Computed values

Quantum ESPRESSO (PBE, equivalent core) run on F–Si–CH2–Si–CH3 surface dimer under +1% strain finished: Si 2p XPS shift of the left-hand atom = 1.25 eV, Si(2p) core-electron binding energy shift at the right atom = 0.56 eV
r2SCAN run on β-plumbic oxide in P4_2/mnm, No. 136 finished: atomic volume = 14.1 Å^3/atom [measured: volume = 13.87 Å³/atom (diffraction)]
r2SCAN run on tetragonal lanthanum oxytelluride(103) surface in I4/mmm, No. 139 finished: ionization potential (IP) = 3.63 eV
Our DFT code (PBE) run on Pt/Ru(0001) at 250 °C and 100 Pa finished: lowest ΔE for place exchange with the second layer = 0.61 eV, O + H barrier height = 0.67 eV, activation energy for OH + H = 0.28 eV, log10 of the time to clean the surface in seconds = -4.76
r2SCAN+rVV10 run on trigonal LiBaHTe(01-11) surface in P3m1, No. 156 finished: surface energy σ = 0.69 J/m2
band alignment in G0W0 (on r2SCAN's bands) run on trigonal Pb2TeI2(0001) surface in P-3m1, No. 164 finished: G0W0 ionization potential of the most stable surface = 6.65 eV, EA (G0W0) = 4.43 eV
r2SCAN run on orthorhombic SrPdPb(101) surface in Pnma, No. 62 finished: work function = 2.61 eV
PBE run on tetragonal LaRhSi in P4/nmm, No. 129 finished: crystallographic density D_x = 6.97 g/cm³, decomposition energy ΔE_d (compound minus competing phases) = 24 meV atom⁻¹, E_coh = 5.78 eV atom⁻¹, DOS at E_F = 0.59 per eV per atom
Quantum ESPRESSO (ultrasoft) run on −1.5%-strained Ir/Co4/Cu1/Ag1 multilayer finished: E_vac − E_F = 4.66 eV, ideal work of separation of the cap layer = 3.81 J/m2
r2SCAN+rVV10 run on orthorhombic Ba2ThC6(010) surface in Cmmm, No. 65 finished: work function = 2.24 eV
HSE06 run on tetragonal strontium oxyorthosilicate in I4/mcm, No. 140 finished: calculated minimum direct band gap = 5.59 eV
r2SCAN run on PON in C2/c finished: calculated E_g = 5.07 eV
r2SCAN+rVV10 run on orthorhombic PbVO3Cl in Pca2_1, No. 29 finished: atomic volume = 15.1 Å^3/atom
r2SCAN run on tetragonal Na5LuMo4O16 in I4_1/a, No. 88 finished: crystallographic density D_x = 4.27 g/cm³, decomposition energy ΔE_d (compound minus competing phases) = -5 meV atom⁻¹, E_coh = 5.40 eV atom⁻¹
vdW-DF-cx run on rhombohedral RbKI in R3m, No. 160 finished: formation energy = -0.94 eV atom⁻¹
PBE run on orthorhombic Sr3Cu2Au2(010) surface in Immm, No. 71 finished: work function = 2.56 eV